[r2SCAN] LaYCo2Ge2Si4 (Amm2, orthorhombic): mean atomic volume = 16.7 Å³/atom
[PBEsol] Sc4Al3N7 (R-3m, rhombohedral): mean atomic volume = 9.9 Å³/atom
[PBEsol] Ge5SSe2Te2 (R3m, rhombohedral): mean atomic volume = 23.0 Å³/atom
[LDA] BaCaIrAgN (Imma, orthorhombic): mean atomic volume = 20.9 Å³/atom
[LDA] KN3 (R-3m, rhombohedral): mean atomic volume = 18.3 Å³/atom; vs observed: KN3 (I4/mcm): volume 16.62 Å³/atom (diffraction)
[HSE06] KRb2F3 (I4/mmm): mean atomic volume = 29.8 Å³/atom
[r2SCAN+D3(BJ)] NbHgI4 (C2/m, monoclinic): mean atomic volume = 37.6 Å³/atom
[PBEsol] IrAg2Cu3 (P2/m, monoclinic): mean atomic volume = 13.6 Å³/atom
[HSE06] MgAuAgIn (F-43m, cubic): mean atomic volume = 18.8 Å³/atom
[PBEsol] Ti5Ru (Cmmm, orthorhombic), uniaxial [100] strain of +1%: mean atomic volume = 15.8 Å³/atom
[rVV10] NiNO2F6 (Cmmm), at 1.5 GPa: mean atomic volume = 11.2 Å³/atom
[r2SCAN] Ni3Al2Si (P4/mmm, tetragonal): mean atomic volume = 11.4 Å³/atom